DFT results

Q: What does RPA@r2SCAN give for cubic HfNi3 [Pm-3m, #221]?
A: The formation energy is -0.48 eV/atom.
In the lab, HfNi3 (P63/mmc) shows a formation enthalpy of -200 kJ/mol.

Task: estimate the DFT-HSE06 result for high-temperature tetragonal NbPO5 ((100) biaxial strain, ε = +1.6%).
Answer: lattice constant c 4.220 Å, density 3.853 g/cm³, mean distance to the nearest neighbour 1.585 Å, shortest distance from Nb to its first shell of neighbours 1.726 Å, longest distance from Nb to its first shell of neighbours 2.010 Å and strain normal to the (100) plane -0.592 %

Q: What does PET-OMAD-S (machine-learned potential) give for trigonal KCu3S2 [P-3m1, #164]?
A: The lowest optical phonon at the zone centre (negative if imaginary) is 52.99 cm⁻¹, the mean lattice thermal conductivity at 300 K is 0.895 W/(m K), the lattice thermal conductivity across the c axis at 300 K is 1.154 W/(m K), the lattice thermal conductivity along the c axis at 300 K is 0.377 W/(m K) and the mean lattice thermal conductivity at 300 K with a single isotope of each element is 0.898 W/(m K).

Q: What does HSE03 give for orthorhombic Ta3Mo [Immm, #71] (lattice fixed to that of Zr3Mo)?
A: The density of states within about 0.2 eV of the Fermi level is 0.901 states/eV per atom and the mean Fermi velocity is 4.133 10⁵ m/s.

Q: What does DFT-HSE06 give for α-Ti2O3?
A: The formation energy is -3.04 eV/atom.
Experimentally, it has a formation enthalpy of -367 kcal/mol (298 K).

Q: What does DFT-r2SCAN give for tetragonal LaSc2InN4 [I4/mmm, #139]?
A: The formation energy is -1.27 eV/atom.

Q: What does DFT-PBEsol give for orthorhombic Ca8SeSTe6 [Pmm2, #25]?
A: The volume is 36.0 Å³/atom.

Q: What does DD-RSH-CAM give for Rb2Li2SnO4 [C2/m]?
A: The theoretical smallest direct gap is 6.459 eV.

Task: estimate the rigid-ion Morse (force field) result for BaSr3Zn4O8 [Pm].
Answer: bulk modulus 92 GPa

Q: What does DFT-PBEsol give for trigonal Pd3Ge2 [P-3m1, #164]?
A: The bulk modulus is 147 GPa.

Q: What does DFT-HSE06 give for CaSnN2 [I-42d]?
A: The theoretical band gap is 2.40 eV.
Experiment gives CaSnN2 (R-3m) a band gap of 2.3 eV (UV-vis diffuse reflectance).

Task: estimate the DFT-r2SCAN result for tetragonal La2N [P4/mmm, #123].
Answer: resistivity at 300 K 56.4 μΩ cm

Task: estimate the SevenNet-l3i5 (machine-learned potential) result for orthorhombic Si5C [Imm2, #44] (remark: doubtful: it relaxed to a cell whose proportions differ from the given one's by over 8%).
Answer: volume 16.6 Å³/atom

Task: estimate the optPBE-vdW result for A15 V3Ga [Pm-3n] (+3% biaxial strain in the (001) plane) (remark: without LO-TO splitting).
Answer: highest zone-center phonon 256 cm-1

Task: estimate the DFT-HSE06 result for Pt2Mo-type VNi2 [Immm] (-1.6% biaxial strain in the (001) plane) (remark: without LO-TO splitting).
Answer: highest zone-center phonon 296 cm-1

Q: What does DFT (LDA) give for orthorhombic HfV2C2 [Immm, #71]?
A: The volume is 11.6 Å³/atom.

Q: What does PBEsol+DMFT give for TiSiC2 [P3m1]?
A: The largest lasting moment of a d shell in the paramagnet is 0.038 μB and the largest instantaneous moment of a d shell is 1.462 μB.

Q: What does DFT-r2SCAN give for monoclinic CsBeBrCl2 [Cc, #9]?
A: The theoretical band gap is 5.83 eV.

Q: What does HSEsol give for tetragonal W2IrRu [P4/mmm, #123] (remark: without LO-TO splitting)?
A: The highest zone-center phonon is 225 cm-1.

Task: estimate the DFT-HSE06 result for orthorhombic CoGe2 [Cmce, #64] ((001) biaxial strain, ε = -0.75%).
Answer: volume 13.7 Å³/atom

Task: estimate the DFT-r2SCAN result for tetragonal CaGeP2 [I-42d, #122].
Answer: lowest optical phonon at the zone centre (negative if imaginary) 62.09 cm⁻¹

Q: What does HSE12 give for trigonal CsLiTeCl6 [P312, #149]?
A: The theoretical band gap is 4.17 eV.

Task: estimate the DFT-r2SCAN result for monoclinic AuZnGaSe3 [Cm, #8].
Answer: mean distance from the Au site to its 4 nearest neighbours 2.604 Å

Q: What does HISS give for rhombohedral FrScSe2 [R-3m, #166]?
A: The theoretical smallest direct gap is 2.919 eV, the hole mass (harmonic mean over directions) is 0.439 m_e, the shear modulus (Hill average) is 26.78 GPa, the Young's modulus (Hill average) is 66.74 GPa, the elastic constant C11 is 78.80 GPa and the elastic constant C12 is 23.63 GPa.